Computed values

Calculations on SrRuO3 (P21/m) with r2SCAN meta-GGA yield a band gap pressure coefficient of -10.4 meV/GPa, a calculated ∂E<sub>g</sub>/∂(ln V) of 1.36 eV, a calculated dE_g^dir/d ln V of 0.64 eV, a log-log slope of magnetic moment versus volume of 0.13 and an incompressibility K of 131 GPa. In the lab, SrRuO3 (orthorhombic perovskite, Pnma) shows a bulk modulus of 192 GPa (powder, 300 K, high-pressure XRD equation of state).

Calculations on BaYZn<sub>3</sub>GaO<sub>7</sub> (P6<sub>3</sub>mc) with r2SCAN meta-GGA yield a band gap pressure coefficient of 24.7 meV/GPa, a calculated ∂E<sub>g</sub>/∂(ln V) of -3.18 eV, a calculated dE_g^dir/d ln V of -3.18 eV and an incompressibility K of 129 GPa.

With r2SCAN+U, we obtain for NiScF<sub>5</sub> (C2/c) a band gap pressure coefficient of 2.9 meV/GPa, a calculated ∂E<sub>g</sub>/∂(ln V) of -0.31 eV, a calculated dE_g^dir/d ln V of -0.64 eV, a log-log slope of magnetic moment versus volume of 0.01 and an incompressibility K of 108 GPa.

With r2SCAN meta-GGA, we obtain for K<sub>7</sub>CaLu<sub>2</sub>B<sub>15</sub>O<sub>30</sub> (R32) a band gap pressure coefficient of 5.9 meV/GPa, a calculated ∂E<sub>g</sub>/∂(ln V) of -0.27 eV and an incompressibility K of 46.6 GPa.

Calculations on Ba<sub>2</sub>Yb(BO<sub>3</sub>)<sub>2</sub>Cl (P2<sub>1</sub>/m) with r2SCAN meta-GGA yield a band gap pressure coefficient of 22.3 meV/GPa, a calculated ∂E<sub>g</sub>/∂(ln V) of -1.60 eV, a calculated dE_g^dir/d ln V of -0.54 eV, a log-log slope of magnetic moment versus volume of 0.01 and an incompressibility K of 71.9 GPa.

Calculations on Cu<sub>6</sub>ZnFe<sub>2</sub>Sn<sub>3</sub>S<sub>12</sub> (I-4) with r2SCAN meta-GGA yield a band gap pressure coefficient of 22.4 meV/GPa, a calculated ∂E<sub>g</sub>/∂(ln V) of -1.70 eV, a log-log slope of magnetic moment versus volume of 0.18 and an incompressibility K of 76.0 GPa.

Calculations on SrCaMgAs<sub>2</sub> (Cmc2<sub>1</sub>) with r2SCAN+rVV10 yield a band gap pressure coefficient of -95.8 meV/GPa, a calculated ∂E<sub>g</sub>/∂(ln V) of 4.08 eV, a calculated dE_g^dir/d ln V of 3.25 eV and an incompressibility K of 42.6 GPa.

Calculations on SnTeSe4 (C2/m) with r2SCAN+rVV10 yield a band gap pressure coefficient of -111 meV/GPa, a calculated ∂E<sub>g</sub>/∂(ln V) of 2.92 eV, a calculated dE_g^dir/d ln V of -0.47 eV and an incompressibility K of 26.3 GPa.

Calculations on NiSc7Br12 (R-3) with r2SCAN+rVV10 yield a band gap pressure coefficient of -14.8 meV/GPa, a calculated ∂E<sub>g</sub>/∂(ln V) of 0.47 eV, a calculated dE_g^dir/d ln V of -0.57 eV, a log-log slope of magnetic moment versus volume of 0.02 and an incompressibility K of 32.0 GPa.

Calculations on Ba<sub>2</sub>HgS<sub>5</sub> (Pnma) with r2SCAN+rVV10 yield a band gap pressure coefficient of 0.9 meV/GPa, a calculated ∂E<sub>g</sub>/∂(ln V) of -0.03 eV, a calculated dE_g^dir/d ln V of -0.09 eV and an incompressibility K of 35.8 GPa.

With r2SCAN+rVV10, we obtain for C<sub>9</sub>H<sub>15</sub>GdO<sub>12</sub> (Cc) a band gap pressure coefficient of -81.1 meV/GPa, a calculated ∂E<sub>g</sub>/∂(ln V) of 2.90 eV, a calculated dE_g^dir/d ln V of 3.01 eV, a log-log slope of magnetic moment versus volume of 0.00 and an incompressibility K of 35.7 GPa.

With r2SCAN+U, we obtain for CuNiRhF<sub>6</sub> (P4<sub>2</sub>nm) a band gap pressure coefficient of -22.6 meV/GPa, a calculated ∂E<sub>g</sub>/∂(ln V) of 2.50 eV, a calculated dE_g^dir/d ln V of 0.62 eV, a log-log slope of magnetic moment versus volume of -1.63 and an incompressibility K of 110 GPa.